DFT results

triclinic Na2C2O4 (sodium ethanedioate) (space group P-1) | PBE0 | formation energy -1.6 eV/atom; vs measured: Na2C2O4 (P21/c): formation enthalpy = -1323 kJ/mol (powder, 298.15 K, solution calorimetry)
orthorhombic Tm2NiGe3 (thulium nickel germanide) (space group Fmmm) | PBE | density 8.82 g/cm³ | energy above competing phases 35 meV/atom | states at Fermi level 0.43 per eV per atom
trigonal NaBeAlF6 (sodium beryllium aluminum fluoride) (space group P-31c) | r2SCAN | calculated least direct gap 9.22 eV
monoclinic CuTe2F (space group P2_1) | r²SCAN+rVV10 | formation energy -0.7 eV/atom
rutile chromium(IV) oxide (space group P4_2/mnm), bands: r2scan | constrained RPA (on r²SCAN's bands without spin) | repulsion U in the frontier d bands by constrained RPA 3.4 eV | Hund's coupling J in the frontier d bands by constrained RPA 0.44 eV | ratio U/W of the frontier d bands by constrained RPA 0.57 | ratio of the cost of moving an electron between two ions to its orbitals' spread by hopping 1.01
half-Heusler SnPtU | r²SCAN+rVV10 | largest atomic moment 1.99 μB | magnetisation 0.00 T | lead of parallel spins over the best other order -39 meV per magnetic atom
triclinic Cs2Ag2F13 (cesium silver fluoride) (space group P-1) | r2SCAN | volume 18 Å³/atom
tetragonal intermetallic YCuAl3 (space group I4mm) | r2SCAN | density 4.29 g/cm³ | energy above competing phases -9 meV/atom | cohesive energy 4.25 eV/atom | states at Fermi level 0.25 per eV per atom
tetragonal CdLaAsO (space group P4/nmm) | DD-r²SCANH with spin-orbit coupling | calculated band gap 2.0 eV
cubic MnFeC6N6 (space group Fm-3m) | r2SCAN | net magnetic moment 0.2 μB/atom
tetragonal Na4Cr3F12 (sodium chromium fluoride) (space group P4_2/n) | r²SCAN+U | volume 13 Å³/atom
Mg2NiF7 (space group P-1) | r²SCAN+U | volume 11 Å³/atom
RbMnBr3 (space group Pm-3m), transition: Néel | r²SCAN fit to orders, Monte Carlo | Néel temperature by the fit to orders 141 K; vs measured: RbMnBr3 (CsNiCl3 type, P63/mmc): Néel temperature = 8.8 K
cubic TiRu3B (titanium ruthenium boride) (space group Pm-3m) | r2SCAN | bulk modulus 260 GPa
tetragonal BeSi4As2 (space group I4_1/amd) | r2SCAN | calculated band gap 0.6 eV
tetragonal K3Ba2Pd2Cl11 (potassium barium palladium chloride) (space group I4/mmm) | r²SCAN+rVV10 | net magnetic moment 0.0 μB/atom
triclinic Mo9O25P (space group P1) | r²SCAN+U | bulk modulus 150 GPa
orthorhombic K3AuO2 (potassium gold oxide) (space group Ibam) | r2SCAN | net magnetic moment 0.0 μB/atom
cubic AgK2SbCl6 | r²SCAN+rVV10 | volume 29 Å³/atom
tetragonal SnO2 (tin(IV) oxide) (space group I4/m) | r²SCAN+rVV10 | formation energy -1.8 eV/atom; vs measured: SnO2 (tetragonal, P42/mnm): formation enthalpy = -580.7 kJ/mol (298 K)
orthorhombic Al3BC (space group Pnma) | r2SCAN | calculated least direct gap 1.02 eV
cubic CrS (chromous sulfide) (space group Fm-3m) | r²SCAN+rVV10 | largest atomic moment 3.44 μB | magnetisation 0.00 T | size of the spin polarisation at Fermi level 0.0 % | lead of parallel spins over the best other order -77 meV per magnetic atom; vs measured: CrS (monoclinic, C2/c): ordered moment = 3.4 μB (for Cr, neutron diffraction)
ZnGeF6 (space group Pnn2) | HSE06 | formation energy -2.5 eV/atom
cubic intermetallic U4Ir7Be6 (space group Im-3m) | r2SCAN | net magnetic moment 0.0 μB/atom